Calculations on the Ag_Ir defect in intermetallic Mg₃Y₃Ir₂Al (P31m) (substituted fraction x = 1/6) with DFT (r2SCAN) yield a lattice parameter along the a axis of 7.338 angstrom, a lattice constant c of 4.208 angstrom, an average distance from the dopant site to its 9 nearest neighbors of 3.057 angstrom and a volume change per atom of 1.930 %. With DFT (r2SCAN), we obtain for the In_As (q = 0) defect (site 1 of 2) in In₄NAs₂Sb (R3m) (supercell of 32 atoms) an average outward relaxation of the first-neighbor shell around the defect of 0.128 angstrom and a maximum host-atom displacement of 0.153 angstrom. With EAM (force field), we obtain for FeNi4Al (C2/m) (remark: without LO-TO splitting) a highest Γ-point phonon frequency of 336 cm^-1. Calculations on BaTiV2O8 (C2/m) with DSH yield a theoretical largest Eg near the Fermi energy of 5.383 eV and a theoretical HOMO-LUMO gap of 5.383 eV. With HLE17, we obtain for TaNbO₅ (tantalum niobium oxide) (Cm) a CBM effective mass of 0.85 m₀. With DFT (LDA), we obtain for the Nb_Ta defect in L10 TaIr (doped with 12.5% niobium) a near-Fermi-level density of states (DOS, window half-width ≈ 0.4 eV) of 0.661 states/eV per atom. With hybrid DFT (HSE06), we obtain for ordered Hf₀.₅Ti₂.₅N₂ (P1̄) a near-Fermi-level density of states (DOS, window half-width ≈ 0.4 eV) of 0.384 states/eV per atom. Calculations on the Cl_S defect (site 3 of 5) in ordered MoS₁.₂₅Se₀.₅Te₀.₂₅ (P3m1) (substituted fraction x = 1/15) with DFT (LDA) (remark: doubtful: the moment doesn't fit the electron count, so bands are partly filled on this k-mesh) yield a theoretical HOMO-LUMO gap of 0.000 eV. With hybrid DFT (HSE06), we obtain for ordered CaSe₀.₂₅Te₀.₇₅ (Cmmm) an E_form of -1.9 eV atom⁻¹. Calculations on the Sr_Y defect (site 2 of 2) in YInO₃ (yttrium indium oxide) (P6₃cm) (substituted fraction x = 1/6) with DFT (r2SCAN) yield a total spin moment per cell of 1.002 μ_B and a largest atomic spin magnetic moment of 0.091 μ_B. Calculations on intermetallic MgInAl (I4mm) with rev-vdW-DF2 yield a near-Fermi-level density of states (DOS, window half-width ≈ 0.4 eV) of 0.450 states/eV per atom. With SevenNet-l3i5 (machine-learned potential), we obtain for a neutral Sc vacancy (8-fold site) in Sc4Rh2CuZn (R-3m) (32-atom cell, from the pure elements) a defect formation energy of 2.0 eV. Calculations on alpha-LiMgN(110) surface (F4̄3m) (5.3-Å-thick slab) with WC (remark: doubtful: it includes the strain energy of another functional's geometry) yield a surface formation energy of 1.5 J m-2. With DFT-PBEsol, we obtain for a (110) film of NbPt2 (about 10 Å thick, with Ta for the outermost Nb) a nearest-neighbor distance averaged over all atoms of 2.670 angstrom, a vertical height h between the lowest and highest atoms of 7.053 angstrom and a dNN between a substituted site and the rest of the film of 2.672 angstrom. With AM05, we obtain for the Ru_Co defect (9-fold site) in intermetallic HfCoAl (P31m) (substituted fraction x = 1/9) a near-Fermi-level density of states (DOS, window half-width ≈ 0.4 eV) of 0.711 states/eV per atom. With hybrid DFT (HSE06), we obtain for the (100) surface plane of LaPtAuSi₂ (lanthanum platinum gold silicide) (P4/nmm) (10.8-Å-thick slab) a work function of 4.1 eV. Calculations on a nanosheet of ZrSn₂S₂Se₄ with DFT (LDA) (remark: doubtful) yield a VBM depth below vacuum of 6.2 eV. With DFT (r2SCAN), we obtain for the Pb_Mg defect (site 1 of 2) in intermetallic CaMg₆La (P6̄m2) (substituted fraction x = 1/36) a near-Fermi-level density of states (DOS, window half-width ≈ 0.4 eV) of 0.671 states/eV per atom. Calculations on intermetallic La₃IrPt(100) surface (C2/m) (14.2-Å-thick slab) with hybrid DFT (HSE06) (remark: doubtful: it includes the strain energy of another functional's geometry) yield a surface formation energy of 0.8 J m-2. Calculations on Pb₂Ta₂O₇ (lead tantalum oxide) (C2/m) with DFT (r2SCAN) yield a CBM effective mass of 1.05 m₀. With DFT (r2SCAN), we obtain for the B_C defect (site 1 of 2) in β-Nb₂C (doped with 16.7% boron) a near-Fermi-level density of states (DOS, window half-width ≈ 0.4 eV) of 0.503 states/eV per atom. Calculations on intermetallic Rh₃Ni₄ (I4/mmm) with SevenNet-l3i5 (machine-learned potential) (remark: without LO-TO splitting) yield a highest Γ-point phonon frequency of 291 cm^-1. Calculations on intermetallic Mg₂HfPt₃(101̄0) surface (P3̄m1) (11.8-Å-thick slab) with hybrid DFT (HSE06) yield a near-Fermi-level density of states (DOS, window half-width ≈ 0.2 eV) of 0.395 states/eV per atom. Calculations on Ba2Al (P-62m) with optB88-vdW yield an E_form of -0.2 eV atom⁻¹. With DFT (r2SCAN), we obtain for chalcopyrite AgInSe₂(110) surface (10.7-Å-thick slab) a VBM depth below vacuum of 5.9 eV. Calculations on elpasolite Rb₂NaNiF₆(110) surface (11.8-Å-thick slab) with DFT (r2SCAN) (remark: doubtful) yield a magnetic moment of 0.2 μB/atom. With DFT (LDA), we obtain for intermetallic Pt₃Pb₇ (Im3̄m) a near-Fermi-level density of states (DOS, window half-width ≈ 0.4 eV) of 0.500 states/eV per atom. Calculations on the (110) surface of wolframite-type MgMoO4 (P2/c) (10.9 Å film) with HISS yield a theoretical min. direct gap of 4.974 eV. When bulk MgMoO4 (C2/m) is measured, the band gap is 4.97 eV (single crystal, optical absorption edge). Calculations on RbCdInI4Br2 (C2) with DFT (LDA) (remark: doubtful: it relaxed to a cell whose proportions differ from the given one's by over 8%) yield a mh* (harmonic average over directions) of 1.084 m₀ and a highest Γ-point phonon frequency of the simulation cell of 186.7 cm^-1. Calculations on the (010) surface of CoPt3Ni3 (Imm2) (9.0 Å film) with SevenNet-0 (machine-learned potential) yield a surface formation energy of 1.8 J m-2. With SOGGA, we obtain for UO₂F₂ (R3̄m) a mh* (harmonic average over directions) of 3.939 m₀. Calculations on the Zr_Sn (q = 0) defect in a sheet of ZrTiSnS₆ (zirconium titanium tin sulfide) (36-atom cell, chemical potentials of the pure elements) with DFT (LDA) (remark: doubtful: it includes the strain energy of another functional's geometry) yield a defect formation energy of -4.3 eV.